{"formula": "Ga3PdAgRhY3", "sg": "P-6", "case": "+0.75% uniaxial strain along [11-20]", "xc": "CHGNet 0.3.0 (machine-learned potential)", "strain energy [meV atom⁻¹]": 0.065, "stress along the uniaxial loading direction (positive for tension) [GPa]": 0.126}
{"formula": "SnGaNi12Fe2", "sg": "I4/mmm", "xc": "GGA-PBEsol", "cell volume per atom [Å³ per atom]": 11}
{"formula": "Ga2HgRhSr", "sg": "P4/mmm", "xc": "HSE", "remark": "doubtful: it includes the strain energy of another functional's geometry", "formation energy from the elements [eV atom⁻¹]": -0.5}
{"formula": "HgCl2", "sg": "Pnma", "case": "+4.5% biaxial strain in the (100) plane", "xc": "r2SCAN+D3(BJ)", "calculated band gap [eV]": 3.3, "observed": "unstrained HgCl2 (Pnma): optical gap = 4.45 eV (300 K, optical absorption edge)"}
{"formula": "WCrSe6", "sg": "P4/nmm", "xc": "LAK", "total magnetic moment per atom [μB/atom]": 0.1}
{"formula": "Nb5Te4", "sg": "I4/m", "case": "+3% uniaxial strain along [001], other dimensions held", "xc": "LDA", "remark": "doubtful: the average over energy may be far from the value at the Fermi level itself, and can even change the other way", "density of states within about 0.2 eV of the Fermi energy [states/eV per atom]": 0.666}
{"formula": "CuNpPO", "sg": "P4/nmm", "case": "+2.4% uniaxial strain along [001], other dimensions held", "xc": "HSE", "largest on-site spin moment [μ_B]": 3.085}
{"formula": "SrMnP2", "sg": "I4/mmm", "case": "at 1.5 GPa", "xc": "GGA-PBEsol", "ρ [g/cm^3]": 4.669, "average nearest-neighbor distance [Å]": 2.547, "average P-site bond length (first coordination sphere) [Å]": 2.636}
{"formula": "Rb2Sn2SbBi", "sg": "P3m1", "xc": "SevenNet-l3i5 (machine-learned potential)", "incompressibility [GPa]": 12}
{"formula": "Ru2TaZr", "sg": "P4/mmm", "case": "+2.4% uniaxial strain along [100], other dimensions held", "xc": "PET-OMat-S (machine-learned potential)", "strain energy [meV atom⁻¹]": 9.021, "stress along the uniaxial loading direction (positive for tension) [GPa]": 6.958}
{"formula": "HfSrBaS4", "sg": "Cmmm", "xc": "GGA-PBEsol", "cell volume per atom [Å³ per atom]": 26}
{"formula": "Cd4SSe3", "sg": "Amm2", "xc": "r²SCAN", "conduction-band effective mass [m_e]": 0.10}
{"formula": "NiCo2Cu", "sg": "I-4m2", "xc": "PET-OMat-S (machine-learned potential)", "incompressibility [GPa]": 184}
{"formula": "CaV2O6 (calcium metavanadate)", "sg": "C2/m", "case": "-0.5% uniaxial strain along [010]", "xc": "GGA-PBEsol", "remark": "doubtful", "harmonic mean of the directional hole effective masses [m_e]": 3.750}
{"formula": "In2CuAgNi2", "sg": "P3m1", "xc": "vdW-DF", "remark": "doubtful: it includes the strain energy of another functional's geometry", "formation energy from the elements [eV atom⁻¹]": 0.2}
{"formula": "TiBa2STe2Se", "sg": "Immm", "case": "on the lattice of Ba2ZrSTe2Se", "xc": "HSE", "remark": "doubtful", "calculated minimum direct energy gap [eV]": 0.246}
{"formula": "CrLaC2", "sg": "Amm2", "xc": "GGA-PBEsol", "remark": "without LO-TO splitting", "highest-frequency Γ mode without LO–TO splitting [cm-1]": 1110}
{"formula": "Ag7Co", "sg": "Fm-3m", "xc": "GGA-PBEsol", "remark": "not the ground state", "cell volume per atom [Å³ per atom]": 16}
{"formula": "alpha-elemental nitrogen", "sg": "Pa-3", "case": "at 2 GPa", "xc": "HSE06+D3", "lattice constant a [Å]": 5.135, "ρ [g/cm^3]": 1.375, "average nearest-neighbor distance [Å]": 1.101, "shortest center-to-vertex distance in the N coordination polyhedron [Å]": 1.101, "longest N bond length in the first coordination shell [Å]": 1.101, "change in cell volume [%]": -20.64, "observed": "N2 (solid, Pa-3) at ambient pressure: density = 1.026 g/cm³ (solid, low temperature); N2 (α-N, Pa-3) at ambient pressure: a = 5.661 Å"}
{"formula": "Co2AlSi2", "sg": "P-3m1", "case": "+1.12% shear strain between [1-100] and [11-20]", "xc": "vdW-DF2", "density of states within about 0.2 eV of the Fermi energy [states/eV per atom]": 0.292}
{"formula": "Ge3Se4", "sg": "C2/m", "case": "+1.6% biaxial strain in the (010) plane", "xc": "MS-B86bl", "density of states within about 0.2 eV of the Fermi energy [states/eV per atom]": 0.357}
{"formula": "AlAu4Ag4", "sg": "Cm", "xc": "r2SCAN+D3(BJ)-ATM", "calculated band gap [eV]": 0.0}
{"formula": "C20H18", "sg": "C2", "case": "at 4.5 GPa", "xc": "non-SCC DFTB+LJ (tight binding)", "calculated band gap [eV]": 3.5}
{"formula": "Au2BeGeO4", "sg": "I-4", "xc": "SevenNet-0 (machine-learned potential)", "minimum optical phonon frequency ω_min at the Γ point (imaginary modes negative) [cm-1]": -37.72}
{"formula": "Al8Ru5CoPt2", "sg": "I4/mmm", "case": "+2% biaxial strain in the (100) plane, other dimensions held", "xc": "vdW-DF2", "calculated band gap [eV]": 0.0}
{"formula": "Bi2LaO4Cl", "sg": "P4/mmm", "case": "+0.5% biaxial strain in the (001) plane", "xc": "r²SCAN", "cell volume per atom [Å³ per atom]": 18}
{"formula": "C12H12N2Te2", "sg": "P-1", "case": "at 6 GPa", "xc": "rVV10", "remark": "doubtful: the cell isn't fully relaxed", "harmonic mean of the directional hole effective masses [m_e]": 0.656}
{"formula": "USb", "sg": "P63/mmc", "case": "started as NiAs type", "xc": "MS0", "formation energy from the elements [eV atom⁻¹]": 0.2, "observed": "USb (Fm-3m): formation enthalpy = -138.5 kJ/mol, or -0.7177 eV/atom (298.15 K, direct reaction calorimetry)"}
{"formula": "LiZn2AlO4", "sg": "I-42m", "xc": "r²SCAN", "harmonic mean of the directional hole effective masses [m_e]": 1.072}
{"formula": "InScS2", "sg": "P6_3/mmc", "case": "+0.5% biaxial strain in the (10-10) plane", "xc": "PET-OMAD-S (machine-learned potential)", "cell volume per atom [Å³ per atom]": 22}
{"formula": "AlGa2N2P", "sg": "Imm2", "xc": "GGA-PBEsol", "remark": "doubtful: the gap is so narrow that the bands may be crossed or inverted", "calculated band gap [eV]": 0.1}
{"formula": "PdBaSb", "sg": "P6_3/mmc", "xc": "HSE", "calculated band gap [eV]": 0.0}